| Crystal | Space group | Case | measured | Theory | Result |
|---|---|---|---|---|---|
| BiO$_2$ | Pnna | Ge on the Bi site (Ge$_{\mathrm{Bi}}$) (site 1 of 2), 1 out of 16 | - | r2SCAN | cell length a 5.683 Å; length of lattice vector b 12.26 Å; cell length c 5.134 Å; average distance from the impurity site to the 6 nearest atoms 2.204 Å; relative variation of the volume per atom -0.189 % |
| Y$_4$SnC$_2$Bi | P$\bar{6}$m2 | - | - | r2SCAN | cell length a 3.667 Å; cell length c 15.56 Å |
| PtPdSe$_4$ | C2/m | - | - | r2SCAN+D3(BJ) | cell length a 11.91 Å; length of lattice vector b 3.744 Å; cell length c 6.481 Å; ρ$_{calc}$ 8.458 g cm⁻³; mean distance to the closest neighbouring atom 2.512 Å; lattice angle β of the conventional cell 123.0 deg |
| 3R-AgInO$_2$ | - | vanadium on the In site, 1 out of 7 | - | r2SCAN | cell length a 3.253 Å; average distance from the impurity site to the 6 nearest atoms 2.041 Å; relative variation of the volume per atom -2.263 % |
| Ti5Ir6Zn | C2/m | - | - | r2SCAN | cell length a 7.979 Å; length of lattice vector b 12.42 Å; cell length c 4.148 Å |
| Pd$_3$PtZn$_2$ | P4/mmm | - | - | r2SCAN | cell length a 2.850 Å; cell length c 10.54 Å; ρ$_{calc}$ 12.51 g cm⁻³; mean distance to the closest neighbouring atom 2.628 Å; average bond length from Zn to its 12 closest atoms 2.690 Å |
| SrZrO3 | Pnma | Ta substituting for Zr, 1 in 8 | - | r2SCAN | cell length a 5.814 Å; length of lattice vector b 8.205 Å; cell length c 5.780 Å; average distance from the impurity site to the 6 nearest atoms 2.018 Å; relative variation of the volume per atom -0.726 % |
| Mg$_2$GeSi$_2$O$_8$ | C2/m | - | - | HSE06 | cell length a 12.23 Å; length of lattice vector b 2.939 Å; cell length c 9.356 Å |
| Ti$_3$AlC | R$\bar{3}$m | W on the Al site (W$_{\mathrm{Al}}$), 1 out of 7 | - | r2SCAN | cell length a 5.898 Å; cell length c 7.228 Å; average distance from the impurity site to the 12 nearest atoms 2.905 Å; relative variation of the volume per atom 0.333 % |
| Au$_3$Cu$_2$ | Immm | - | - | r2SCAN | cell length a 2.887 Å; length of lattice vector b 3.428 Å; cell length c 15.33 Å; ρ$_{calc}$ 15.72 g cm⁻³; mean distance to the closest neighbouring atom 2.670 Å; minimum nearest-neighbour distance 2.668 Å |
| RbSO4F | P-1 | - | - | r2SCAN | cell length a 5.502 Å; length of lattice vector b 5.557 Å; cell length c 7.538 Å |
| Sr$_2$Au$_3$ZnGa$_4$ | P$\bar{4}$m2 | - | - | r2SCAN | cell length a 4.454 Å; cell length c 10.62 Å |
| CaNi3 | R-3m | - | a = 5.044, c = 24.44 Å (trigonal PuNi3 type, single crystal, powder XRD) | r2SCAN | cell length a 4.950 Å; cell length c 24.08 Å; ρ$_{calc}$ 6.322 g cm⁻³; mean distance to the closest neighbouring atom 2.519 Å; average bond length from Ca to its 16 closest atoms 3.010 Å |
| MgBeSi$_2$P$_4$ | I$\bar{4}$ | Sn on the Si site (Sn$_{\mathrm{Si}}$) (site 2 of 2), 1 out of 10 | - | r2SCAN | cell length a 5.395 Å; cell length c 10.46 Å; average distance from the impurity site to the 4 nearest atoms 2.505 Å; relative variation of the volume per atom 1.674 % |
| La$_2$MoO$_6$ | P2$_1$/c | vanadium on the Mo site, 1 out of 4 | - | r2SCAN | cell length a 5.545 Å; length of lattice vector b 6.285 Å; cell length c 9.035 Å; average distance from the impurity site to the 6 nearest atoms 1.867 Å; relative variation of the volume per atom -1.276 % |
| Zr$_2$TiCN$_2$ | P3m1 | Mo on the Zr site (Mo$_{\mathrm{Zr}}$) (next to 3 C and 3 N), doped with 25% molybdenum | - | r2SCAN | cell length a 3.168 Å; cell length c 7.700 Å; average distance from the impurity site to the 6 nearest atoms 2.229 Å; relative variation of the volume per atom -3.439 % |
| Sr3TiO5 | I4/mcm | - | - | HSE06 | cell length a 6.913 Å; cell length c 11.44 Å |
| W2FeB2 | P4/mbm | - | a = 5.69, c = 3.162 Å | r2SCAN | cell length a 5.757 Å; cell length c 3.153 Å |
| Nb$_2$FePd | P4/mmm | Ni on the Fe site (Ni$_{\mathrm{Fe}}$), doped with 12.5% nickel | - | r2SCAN | cell length a 2.815 Å; cell length c 7.585 Å; average distance from the impurity site to the 12 nearest atoms 2.688 Å; relative variation of the volume per atom -0.003 % |
| Hf$_6$Zr$_2$Mn | P$\bar{6}$2m | Ta on the Zr site (Ta$_{\mathrm{Zr}}$), 1 out of 6 | - | r2SCAN | cell length a 8.219 Å; cell length c 3.242 Å; average distance from the impurity site to the 11 nearest atoms 3.066 Å; relative variation of the volume per atom -0.922 % |
| wurtzite GaN | P6$_3$mc | - | a = 3.189, c = 5.184 Å (α) | r2SCAN | cell length a 3.188 Å; cell length c 5.193 Å |
| BaB$_2$HfO$_6$ | R$\bar{3}$ | Ti on the Hf site (Ti$_{\mathrm{Hf}}$), 1 out of 4 | - | r2SCAN | cell length a 5.131 Å; cell length c 16.72 Å; average distance from the impurity site to the 6 nearest atoms 1.966 Å; relative variation of the volume per atom -1.732 % |
| RbVBr3 | - | (10-10) film, about 13 Å thick | - | PBEsol | cell length a 6.369 Å; length of lattice vector b 7.302 Å; mean distance to the closest neighbouring atom 2.779 Å; height difference Δz between the highest and lowest atoms 10.47 Å |
| La$_3$Ru$_2$Zn$_9$ | C2/m | Ca on the La site (Ca$_{\mathrm{La}}$) (17-fold site), 1 out of 6 | - | r2SCAN | cell length a 13.12 Å; length of lattice vector b 9.652 Å; cell length c 4.391 Å; average distance from the impurity site to the 17 nearest atoms 3.250 Å; relative variation of the volume per atom -0.561 % |
| RhNiAl | Fmmm | - | - | r2SCAN | cell length a 5.283 Å; length of lattice vector b 7.744 Å; cell length c 8.777 Å; ρ$_{calc}$ 6.976 g cm⁻³; mean distance to the closest neighbouring atom 2.428 Å; average bond length from Ni to its 10 closest atoms 2.744 Å |
| GeSi2O6 | C2/c | - | - | r2SCAN | cell length a 10.50 Å; length of lattice vector b 11.03 Å; cell length c 5.121 Å |
| enargite Cu$_3$AsS$_4$ | - | Br on the S site (Br$_{\mathrm{S}}$) (site 2 of 3), 1 out of 16 | - | r2SCAN | cell length a 7.359 Å; length of lattice vector b 6.413 Å; cell length c 6.282 Å; average distance from the impurity site to the 4 nearest atoms 2.608 Å; relative variation of the volume per atom 2.396 % |
| Ca9In4N | P-1 | - | - | r2SCAN | cell length a 5.294 Å; length of lattice vector b 9.254 Å; cell length c 9.254 Å |
| CaCuSn | P4/nmm | - | - | r2SCAN | cell length a 4.489 Å; cell length c 6.911 Å; ρ$_{calc}$ 5.303 g cm⁻³; mean distance to the closest neighbouring atom 2.808 Å; minimum nearest-neighbour distance 2.662 Å |
| LaAuZn$_2$Ge | I4mm | Pt on the Au site (Pt$_{\mathrm{Au}}$), 1 out of 5 | - | r2SCAN | cell length a 4.248 Å; cell length c 11.12 Å; average distance from the impurity site to the 5 nearest atoms 2.548 Å; relative variation of the volume per atom -0.557 % |
| CoAgAl$_3$ | P3m1 | Ga on the Al site (Ga$_{\mathrm{Al}}$) (8-fold site), 1 out of 18 | - | r2SCAN | cell length a 4.141 Å; cell length c 5.126 Å; average distance from the impurity site to the 8 nearest atoms 2.680 Å; relative variation of the volume per atom 0.053 % |
| chalcopyrite CuInS$_2$ | - | I on the S site (I$_{\mathrm{S}}$), 1 out of 16 | - | r2SCAN | cell length a 5.579 Å; cell length c 11.30 Å; average distance from the impurity site to the 4 nearest atoms 2.906 Å; relative variation of the volume per atom 3.652 % |